Simulation summary

* MgSiAsP (P1), P1 order with 58% unlike pairs: HSE06 hybrid DFT heat of formation -0.45 eV per atom
* CoRu2Sb (Fm-3m), +3% biaxial strain in the (111) plane: r2SCAN+rVV10 density of electronic states g(E) within roughly 0.2 eV on either side of the Fermi level 0.865 states/eV per atom, mean magnitude of the group velocity on the Fermi surface 2.648 10⁵ m/s, spin polarization near E_F -21.74 %, largest local magnetic moment (spin contribution) 2.023 Bohr magnetons, m_L (most magnetic element) 0.101 Bohr magnetons, energy difference ΔE with respect to the unstrained lattice 31.51 meV atom⁻¹
* HfFeSi (P4/nmm): r2SCAN meta-GGA second-order elastic constant C33 274.8 GPa, second-order elastic constant C44 74.75 GPa, Voigt-Reuss-Hill Poisson ratio ν_VRH 0.260, isotropic aggregate V_P 5.353 km s⁻¹, v_t (polycrystal) 3.047 km s⁻¹, Debye temperature Θ_D from the average sound velocity 410.0 K
* HgPb2ZnSeTe3 (Pmm2): HSE06 hybrid DFT heat of formation -0.31 eV per atom
* ordered Sn0.6Ge0.1Si0.3 (R3m): r2SCAN meta-GGA (remark: doubtful: the k-mesh, or the interpolation on it, may be too coarse) density of electronic states g(E) within roughly 0.2 eV on either side of the Fermi level 0.090 states/eV per atom
* La2Zn2Cu (C2/m): HISS cell volume per atom 24.0 Å³ per atom
* Fe2TeSeS2 (Pm): PET-OMat-S (machine-learned potential) (remark: without LO-TO splitting) maximum zone-center phonon frequency (no LO-TO splitting) 402 cm-1
* alpha-quartz germanium oxide (P3121): WC Voigt–Reuss–Hill shear modulus 19.99 GPa, Hill-averaged Young's modulus 51.68 GPa, second-order elastic constant C11 55.20 GPa, second-order elastic constant C12 28.48 GPa, second-order elastic constant C13 27.25 GPa; vs measured: C11 64 GPa (single crystal, Brillouin scattering), C12 22 GPa (single crystal, Brillouin scattering), C13 32 GPa (single crystal, Brillouin scattering); GeO2 (amorphous): shear modulus 18 GPa; GeO2 (amorphous, vitreous): Young's modulus 43.3 GPa (298 K)
* SrHfPb2O6 (F-43m): r2SCAN+rVV10 electron effective mass 0.37 m₀
* Cr3Rh4 (I4/mmm), +3% biaxial strain in the (001) plane, other dimensions held: LAK density of electronic states g(E) within roughly 0.2 eV on either side of the Fermi level 1.026 states/eV per atom
* TiNb15 (Pm-3m): HISS (remark: without LO-TO splitting) maximum zone-center phonon frequency (no LO-TO splitting) 219 cm-1
* Cs4NaLiB2P4 (Cm): SevenNet-l3i5 (machine-learned potential) (remark: without LO-TO splitting) maximum zone-center phonon frequency (no LO-TO splitting) 1093 cm-1
* Cu3Ag (P63/mmc): EAM (force field) Voigt–Reuss–Hill shear modulus 16.80 GPa, Hill-averaged Young's modulus 47.99 GPa, second-order elastic constant C11 121.1 GPa, second-order elastic constant C12 107.1 GPa, second-order elastic constant C13 86.10 GPa, second-order elastic constant C33 216.3 GPa
* Mg2ScNi9 (R-3m): PET-OMat-S (machine-learned potential) cell volume per atom 12.9 Å³ per atom
* Ca5BiPO2 (Cm): MACE-MPA-0 (machine-learned potential) cell volume per atom 23.3 Å³ per atom
* Rb2ZnGeSe4 (P4/nbm): PET-OMAD-S (machine-learned potential) cell volume per atom 27.2 Å³ per atom